- GaAlS3 [P-1], neutral S vacancy (next to 1 Al and 2 Ga), 30-atom cell: HSE06+D3(BJ) computed max. energy gap near EF 2.266 eV, computed occupied-unoccupied gap 2.266 eV
- indium nitride (InN), (11-20) film, approximately 7 Å thick, with Sc on the outermost In sites: r2SCAN meta-GGA electron affinity 2.17 eV
- cubic Laves phase Co2Ti, V_Co (q = 0) defect, supercell size: 24 atoms, chemical potential limit: Ti-rich: DFT (PBEsol) (remark: doubtful: the cells may be in different spin or electronic states, so their differences needn't come from the stated change) E_f 1.69 eV
- proustite (silver thioarsenite): SCAN (remark: doubtful: it includes the strain energy of another functional's geometry) enthalpy of formation -0.16 eV/atom; vs experiment: formation enthalpy = -121.4 kJ/mol (powder, 298 K, EMF with solid electrolyte)
- rhombohedral tungsten disulfide, sheet, 2L: PBE+D3(BJ) (remark: doubtful) ionisation energy 5.18 eV; vs experiment: WS2 (R3m): ionisation energy = 5.74 eV (film, 1 layer)
- Ni4As3Bi [Imm2, No. 44], (100) surface, 9.2 Å thick film: DFT (PBEsol) average nearest-neighbor distance 2.340 Å, geometric slab thickness excluding atomic radii 7.524 Å, minimum atomic pair distance r_min 2.227 Å
- aluminum (Al), (001) film, approximately 10 Å thick, with Ni on the outermost Al sites: DFT-LDA (remark: doubtful) N(E) within ~0.2 eV of EF 0.489 states/eV per atom
- Zn6Te5Se [P31m, No. 157], V_Te (q = 0) defect (site 1 of 2), cell size N_atoms = 36: r2SCAN meta-GGA computed max. energy gap near EF 1.367 eV, computed occupied-unoccupied gap 1.367 eV
- ZrSi2-type hafnium disilicide, V_Si (q = 0) defect (next to 4 Hf and 4 Si), supercell size: 30 atoms, chemical potential limit: Si-rich: PET-OMat-S (machine-learned potential) E_f 1.53 eV
- Pb2SnSiCGe3 [Amm2, No. 38], (010) surface, 20.7 Å thick film: r2SCAN meta-GGA electron work function 4.54 eV
- Ga3Hf5 [P63/mcm, No. 193], Nb_Hf defect (15-fold site), 5% Nb doping: DFT (PBE) N(E) within ~0.4 eV of EF 0.697 states/eV per atom
- Ti4Sr2PbBaO12 [P4/mmm, No. 123]: r2SCAN meta-GGA (remark: doubtful) harmonic mean of the directional hole effective masses 1.332 m₀
- indium arsenide (InAs), (110) film, approximately 13 Å thick, with Sb on the outermost As sites: PBE0@PBE electron affinity 3.91 eV
- NiCoFe, (100) film, film thickness ca. 12 Å, {0001} surface in the underlying hexagonal setting, Pt substitution at the outermost Co positions: DFT-LDA total magnetic moment per atom 1.08 μB per atom
- In4PAs3 [Pmm2]: PET-OMAD-S (machine-learned potential) enthalpy of formation -0.20 eV/atom
- InSc2Y2N5 [C2/m, No. 12], (100) surface, 9.6 Å thick film: DFT (PBE) average nearest-neighbor distance 2.160 Å, geometric slab thickness excluding atomic radii 8.242 Å, minimum atomic pair distance r_min 2.020 Å
- RuPd2NiGe2 [P-4m2]: r2SCAN meta-GGA N(E) within ~0.2 eV of EF 0.712 states/eV per atom
- SnSiO4 [Cmmm, No. 65], P_O defect (3-fold site), 1/16 substitution: DFT (PBE) cell parameter a 6.142 Å, b-axis length 7.164 Å, lattice parameter c 3.189 Å, mean separation between the doped site and its nearest neighbour (NN) 2.256 Å, ΔV/V (per-atom volumes) 14.32 %
- B1 germanium carbide, (001) surface, 8.7 Å thick film: DFT (PBEsol) (remark: doubtful) N(E) within ~0.2 eV of EF 0.421 states/eV per atom
- Y3Sc4InN8 [Pmmm], neutral Y-on-Sc antisite, 32-atom cell: B3LYP computed max. energy gap near EF 1.758 eV, computed occupied-unoccupied gap 1.758 eV
- SnPbSTe [R3m], (11-20) surface, 11.0 Å film: DFT (PBE) ionisation energy 4.44 eV
- Cu3AgAs4S4 [Pm, No. 6], V_As (q = 0) defect (site 2 of 4), supercell size: 24 atoms, reference: pure elements: DFT (PBEsol) E_f 1.32 eV
- ZrHf3S5Se3 [Pm, No. 6], V_S (q = 0) defect (site 4 of 5), cell size N_atoms = 24: DFT-LDA (remark: doubtful: the moment doesn't fit the electron count, so bands are partly filled on this k-mesh) net spin magnetic moment per cell 1.454 Bohr magnetons, largest local magnetic moment (spin contribution) 0.331 Bohr magnetons
- GaIn2AlAs4 [P-42m, No. 111]: PET-MAD-S 1.6+D3(BJ) (machine-learned potential) highest phonon frequency at q = 0 for the cell used in the calculation 340.3 cm-1, In3GaAs4–Al3GaAs4 mixing energy (P-43m endmembers as reference) 9.046 meV/atom
- ZrAl2K2O6 [R-3m, No. 166]: DFT (PBE) (remark: doubtful) harmonic mean of the directional hole effective masses 1.788 m₀
- ZrSiC2 [R3m], (11-20) surface, 6.6 Å film: SevenNet-0 (machine-learned potential) E_surf 1.72 J m-2
- TiNbC [P3m1], (11-20) surface, 6.1 Å film: DFT (PBEsol) average nearest-neighbor distance 2.058 Å, geometric slab thickness excluding atomic radii 4.499 Å, minimum atomic pair distance r_min 2.014 Å
- GaCuI4 [C2/m, No. 12]: DFT-LDA (remark: without LO-TO splitting) highest optical phonon frequency at Γ 179 cm-1
- TiBe12 [C2/m, No. 12], V_Be (q = 0) defect (10-fold site), supercell size: 26 atoms, chemical potential limit: Be-rich: PET-OMAD-S (machine-learned potential) E_f 1.61 eV
- barium zinc fluoride (BaZnF4) [Cmc21, No. 36], (110) surface, 12.1 Å thick film: PET-MAD-S 1.6 (machine-learned potential) E_surf 0.65 J m-2
- Mn2GaB [Pmn21]: DFT (PBEsol) total magnetic moment per atom 0.95 μB per atom
- In2BrI [Amm2], sheet, 3 layers: r2SCAN+rVV10 (remark: doubtful) electron affinity 3.30 eV